First-principles data

* orthorhombic CdZn3O4 (cadmium zinc oxide) in No. 38, cell parameters taken from MgZn3O4: HSE06@PBE calculated smallest direct gap 1.985 eV [measured: CdZn3O4 (alloy, P63mc): band gap 2.46 eV (film, near-band-edge luminescence)]
* hexagonal MgSnS2 (magnesium tin sulfide) in No. 187: HSE03 calculated smallest direct gap 0.386 eV